Computed values

| Crystal | Symmetry | System | Theory | Work function [eV] | lab value |
|---|---|---|---|---|---|
| Li2N2U | P-3m1 | (11-20) face, 8.6 Å slab | GGA-PBEsol | 2.50 | - |
| MgScZr | P4/nmm | (100) surface, 8.0 Å film | HSE | 3.25 | - |
| MgSc2B6 | - | (10-10) film, about 14 Å thick ({11-20} on the underlying hexagonal axes) | GGA-PBEsol | 3.81 | - |
| TaRh | Pmma | (001) surface, 14.3 Å film | GGA-PBEsol | 4.62 | - |
| Zr2Sn | Pnma | (001) surface, 18.2 Å film | GGA-PBEsol | 3.35 | - |
| Ag2FeLa5 | - | (010) slab, thickness ≈ 12 Å, indices referred to the ordered cell, Ce substituted for the outermost La | HSE | 3.10 | - |
| As2LaNiRu | P4/nmm | (100) face, 8.5 Å slab | HSE | 4.00 | - |
| Nb5VW4 | P4/mmm | (101) face, 9.4 Å slab | r²SCAN+rVV10 | 3.93 | - |
| alpha-FeSi2 | - | (110) face, 7.6 Å slab | HSE | 4.88 | FeSi2 (Cmce): work function 4.7 eV (film, ultraviolet photoelectron spectroscopy) |
| Zr3Fe2Cu | P4/mmm | (110) surface, 8.8 Å film | SCAN+rVV10 | 4.09 | - |
| CoIrTi4 | P4/mmm | (110) face, 8.5 Å slab | r²SCAN+rVV10 | 4.24 | - |
| CoSb2Y | P4/nmm | (101) face, 7.8 Å slab | GGA-PBEsol | 4.33 | - |